Simulation summary

formula; space group; system; functional; remark; highest-frequency Γ mode without LO–TO splitting [1/cm]; experimental value
Cu2SiS3; Imm2; -; DFT-PBEsol; without LO-TO splitting; 545; -
Co3Ni; Pm-3m; -; DFT-PBEsol; without LO-TO splitting; 260; -
AgAlS2; R-3m; -; DFT-PBEsol; without LO-TO splitting; 465; -
In4P3Bi; P-43m; -; PBEsol+D3; without LO-TO splitting; 298; -
HgCd5S4Te2; R3; -; DFT-HSE06; without LO-TO splitting; 272; -
NiO; P42/mmc; -; DFT-r2SCAN; without LO-TO splitting; 704; NiO (R-3m): highest zone-centre phonon 398.6 cm⁻¹ (295 K, infrared reflectivity)
LiC2S2; C2/m; -; r2SCAN+D3(BJ); without LO-TO splitting; 1479; -
SnTe; Pnma; biaxially strained by -3% in the (100) plane; r2SCAN+rVV10; without LO-TO splitting; 139; -
In2Te5; I4/m; -; DFT-HSE06; without LO-TO splitting; 194; -
MgLa2GeO6; R-3; at 5 GPa; DFT-PBEsol; without LO-TO splitting; 739; -
Ca2HgO3; R-3m; -; DFT-r2SCAN; without LO-TO splitting; 682; -
In8SnPb; C2/m; -2.4% biaxial strain in the (010) plane, other dimensions held; DFT-r2SCAN; without LO-TO splitting; 123; -